Calculated properties

We ran r²SCANh on Sr2Sc3InO8 (Cm) (remark: doubtful: it includes the strain energy of another functional's geometry) and found that its energy of mixing ΔE_mix (reference states: SrSc2O4 and SrIn2O4, both in space group Cmcm) is 7.709 meV per atom.

When Ca3La3AsP2S3 (Cm) is calculated with PET-MAD-S 1.6 (machine-learned potential), the polycrystalline shear wave velocity is 3.033 km/s and the elastic-constant Debye temperature T_D is 336.4 K.

When SrZn2O3 (Immm, no. 71) is calculated with DFT-PBEsol, the volume per atom is 12.3 A^3/atom.

When HfRuPdGa (I-4m2, no. 119) is calculated with DFT-HSE06, the DOS near E_F (about ±0.2 eV) is 0.208 states/eV per atom, the average Fermi velocity is 8.512 10⁵ m/s, the Hill-averaged shear modulus G_H is 77.80 GPa, the polycrystalline Young's modulus (Hill) is 205.8 GPa, the elastic constant C11 is 257.7 GPa and the elastic constant C12 is 158.0 GPa.

We ran DFT (LDA) on MgZr3 (I4/mmm, no. 139) and found that its theoretical bandgap energy is 0.00 eV.

We ran DFT-r2SCAN on CsGeSeS2 (P1) and found that its theoretical bandgap energy is 2.03 eV.

We ran DFT (LDA) on CsK2I3 (P-3m1, no. 164) and found that its elastic constant C13 is 13.01 GPa, its elastic constant C33 is 20.11 GPa, its elastic constant C44 is 12.95 GPa, its Poisson's ratio (Hill) is 0.302, its polycrystalline longitudinal sound velocity is 2.545 km/s and its polycrystalline shear wave velocity is 1.357 km/s.

When ordered Y2Se2.5S0.5 (P-1, no. 2) is calculated with DFT (LDA) (remark: doubtful: it includes the strain energy of another functional's geometry), the E_form is -1.94 eV per atom.

When ordered Hf0.5Ti0.5N (I4_1/amd, no. 141) is calculated with DFT-HSE06, the E_form is -1.76 eV per atom.

We ran MS-B86bl on NbMn4Mg (F-43m) and found that its total magnetic moment per atom is 0.49 μB per atom.

When La3N2S (P-3m1, no. 164) is calculated with PBEsol+D3(BJ), the E_form is -1.83 eV per atom.

When Ta2Cu (I4/mmm, no. 139) is calculated with DFT-PBEsol (remark: doubtful: the cell is unstable against strain in DFT), the elastic constant C11 is 304.0 GPa, the elastic constant C12 is 153.9 GPa, the elastic constant C13 is 141.5 GPa, the elastic constant C33 is 293.2 GPa and the elastic constant C44 is 75.19 GPa.

We ran DFT-r2SCAN on 9R copper and found that its basal-plane resistivity scaling figure of merit (ρ_0λ) is 6.769 10⁻¹⁶ Ω m² and its product of resistivity and electron mean free path along the c direction is 7.031 10⁻¹⁶ Ω m².

When GaAsO4 (hexagonal, P3121) is measured, the density is 4.2 g/cm³. We ran DFT-HSE06 on gallium arsenate (Cmmm, no. 65) and found that its lattice parameter along the a axis is 6.099 angstrom, its unit-cell edge length b is 6.532 angstrom, its unit-cell parameter c is 2.863 angstrom, its mass per unit volume is 6.075 g/cm^3, its average distance from each atom to its closest neighbor is 1.834 angstrom and its mean separation ⟨d⟩ between gallium and its 6 closest neighbors is 1.962 angstrom.

When AlSiP (P3m1, no. 156) is calculated with DFT-r2SCAN, the lattice parameter along the a axis is 3.860 angstrom, the unit-cell parameter c is 9.520 angstrom, the mass per unit volume is 2.326 g/cm^3, the average distance from each atom to its closest neighbor is 2.335 angstrom, the shortest Al–X distance (X in the first shell) is 2.349 angstrom and the largest Al–ligand distance in the first coordination shell is 2.474 angstrom.

As measured, unstrained NbN (P63/mmc) has a volume of 10.55 Å³/atom (diffraction). When δ′-NbN (P63/mmc) (-1.6% uniaxial strain along [0001]) is calculated with DFT-PBEsol, the volume per atom is 10.3 A^3/atom.

We ran DFT-HSE06 on ordered In0.5Ga0.5Sb (P-4m2, no. 115) and found that its volume per atom is 31.9 A^3/atom.

When Al2Sn3SiO11 (P1) is calculated with rVV10, the mass per unit volume is 4.071 g/cm^3, the average distance from each atom to its closest neighbor is 1.812 angstrom, the lattice parameter along the a axis is 5.455 angstrom, the unit-cell edge length b is 5.581 angstrom, the unit-cell parameter c is 9.392 angstrom and the mean separation ⟨d⟩ between silicon and its 4 closest neighbors is 1.652 angstrom.

When ordered In2Si0.5Ge1.5O7 (P1, no. 1) is calculated with DFT-HSE06, the mass per unit volume is 5.560 g/cm^3, the average distance from each atom to its closest neighbor is 1.779 angstrom, the lattice parameter along the a axis is 4.895 angstrom, the unit-cell edge length b is 5.464 angstrom, the unit-cell parameter c is 10.45 angstrom and the mean separation ⟨d⟩ between silicon and its 4 closest neighbors is 1.633 angstrom.

We ran MS-PBEl on Y3AgAl3Si2 (P-62m, no. 189) and found that its E_form is -0.63 eV per atom.

When AuHg2GaTe4 (I-42m, no. 121) is calculated with DFT-PBEsol, the Hill-averaged shear modulus G_H is 16.78 GPa, the polycrystalline Young's modulus (Hill) is 45.08 GPa, the elastic constant C11 is 61.31 GPa, the elastic constant C12 is 41.42 GPa, the elastic constant C13 is 41.37 GPa and the elastic constant C33 is 60.83 GPa.

When F (Cmce) (at 2 GPa) is calculated with r²SCAN+D3(BJ), the volume per atom is 11.9 A^3/atom.

We ran PBEsol+DMFT on MnSiAl (P4_2/mmc, no. 131) and found that its theoretical bandgap energy is 0.00 eV.

We ran DFT-HSE06 on Ti5TaAl2C4 (P-3m1) and found that its volume per atom is 12.7 A^3/atom.